CuC2N4H3 (P21/c): calculated and measured properties

Volume. Calculations give 9.04 Å³/atom with r2SCAN+rVV10. In the lab it is 9.71 Å³/atom (293 K, diffraction).